Calculated properties

monoclinic Al1 C1 Ta1 Zr1 (Cm)
functional: PET-MAD-S 1.6 (machine-learned potential)
Hill shear modulus: 90.97 GPa
Young's modulus (Voigt–Reuss–Hill average): 224.1 GPa
maximum phonon frequency at Γ (simulation cell): 629.9 cm-1
excess enthalpy over a mechanical mixture of R3m Zr2AlC and R3m Ta2AlC: 23.92 meV per atom
Poisson's ratio (Hill): 0.232
longitudinal sound velocity vl (polycrystalline): 5.620 km/s

orthorhombic Mn6 Nb1 Ta2 V3 (Cmmm)
functional: PET-OMat-S (machine-learned potential)
volume per atom: 13.2 Å³/atom

La6InAgZn4 (I4/mmm), +2.4% uniaxial strain along [001]
functional: r2SCAN+SOC
volume per atom: 27.6 Å³/atom

trigonal Ag2 F6 Zr1 (P-31m)
functional: r2SCAN
calculated density: 4.938 g/cm^3
avg. NN distance rNN: 2.115 angstrom
unit cell dimension a: 5.583 angstrom
average nearest-neighbor distance at the 6-coordinate Ag site: 2.451 angstrom

monoclinic S6 Se1 Sn4 Te1 (Cm)
functional: optB86b-vdW
remark: doubtful: it includes the strain energy of another functional's geometry
formation energy per atom: -0.45 eV/atom

tetragonal Be1 Bi4 Si2 Zn1 (I-4)
functional: N12
Hill shear modulus: 25.51 GPa
Young's modulus (Voigt–Reuss–Hill average): 64.09 GPa
C11: 66.63 GPa
C12: 31.56 GPa
C13: 32.07 GPa
C33: 69.48 GPa

tetragonal Al2 C1 S1 (P-4m2)
functional: PBEsol
remark: without LO-TO splitting
highest-frequency Γ mode without LO–TO splitting: 718 cm-1

Rb2AuBi (Cmcm)
functional: r2SCAN
lowest Γ-point phonon frequency excluding acoustic modes (imaginary reported as negative): 24.59 cm-1

hexagonal B2 Mo1 (P63/mmc)
functional: HSE06
volume per atom: 9.0 Å³/atom
experiment: B2 Mo1 (P6/mmm): volume = 8.27 Å³/atom (diffraction)

TiV5W2 (I4/mmm)
functional: r2SCAN
volume per atom: 14.3 Å³/atom

orthorhombic Mo1 N6 W2 (C222)
functional: r2SCAN
mean separation ⟨d⟩ between molybdenum and its 4 closest neighbors: 1.835 angstrom

tetragonal Cs1 K1 Mg4 P4 Rb2 (I4mm)
functional: AM05
electron effective mass m*: 0.19 m₀